Calculated properties

RuCoPdNi (Pmmm), at the lattice parameters of FeCoPdNi by PW91 -> net moment 0.8 μB per atom
In$_{3}$P$_{2}$As (P3m1) by GFN1-xTB (tight binding) -> elastic constant C44 17.88 GPa
CsCoFeF6 (C2/c) by PBE+U -> lattice constant a 10.55 Å, lattice constant b 10.64 Å, lattice constant c 7.423 Å, β of the conventional cell 134.5 °
Pt$_{2}$Pd$_{2}$GeSi$_{3}$ (Pm) by LAK -> density of states within about 0.4 eV of the Fermi level 0.242 states/eV per atom
Pb2CGe (R3m) by PBE -> elastic Debye temperature 181.0 K
Na$_{2}$LiS$_{3}$ (Amm2), biaxial ε$_{∥}$ = +1%, (001) plane by SevenNet-l3i5 (machine-learned potential) -> energy relative to the unstrained cell 0.638 meV/atom, mean in-plane stress, positive in tension 0.476 GPa
dimanganese silicate (Fd$\bar{3}$m) by MS2 (remark: not the ground state) -> largest spin moment on one atom 4.517 μB [measured: Mn2SiO4 (tephroite, Pnma): ordered moment = 2.56 μB (single crystal, for Mn, 20 K, M1 site, antiferromagnetic component, in applied magnetic field, polarized neutron diffraction)]
rutile-type silicon(IV) oxide by LDA (remark: doubtful: it includes the strain energy of another functional's geometry) -> energy of formation -3.1 eV per atom [measured: formation enthalpy = -3.0207 eV/atom (stishovite, 298 K)]
rock-salt lithium bromide by PBEsol -> mean electron mass 0.34 electron masses
PbMnCl$_{2}$I$_{2}$, freestanding sheet by HSE03 -> net moment 0.8 μB per atom
TiMoS$_{2}$Se$_{2}$ (P3m1), uniaxial [1$\bar{1}$00] strain of -0.5% by GFN1-xTB (tight binding) (remark: doubtful: it relaxed to a cell whose proportions differ from the given one's by over 8%) -> energy relative to the unstrained cell 0.138 meV/atom, uniaxial stress, positive in tension -0.538 GPa
ordered Mg$_{0.25}$Zn$_{0.75}$O (Pm), +1.5% shear deformation between [001] and [100] by LDA+U -> calculated smallest direct gap 1.804 eV [measured: Mg0.25Zn0.75O (alloy, wurtzite, P63mc): band gap = 3.8 eV (film, 300 K, optical absorption)]
ordered Sn$_{0.5}$Ge$_{0.5}$Pb$_{7}$ (P$\bar{4}$2m) by PBE -> density of states within about 0.4 eV of the Fermi level 0.336 states/eV per atom
TaGa3 (I4/mmm) by PBEsol -> volume 15 Å³ per atom [measured: volume = 16.05 Å³/atom (diffraction)]
ZnGeTi$_{2}$O$_{6}$ (R3), biaxial ε$_{∥}$ = -1%, (0001) plane by r²SCAN -> calculated smallest direct gap 1.871 eV
Ba$_{2}$SnPbO$_{6}$ (P4/mmm) by MACE-MPA-0 (machine-learned potential) -> bulk modulus 113 GPa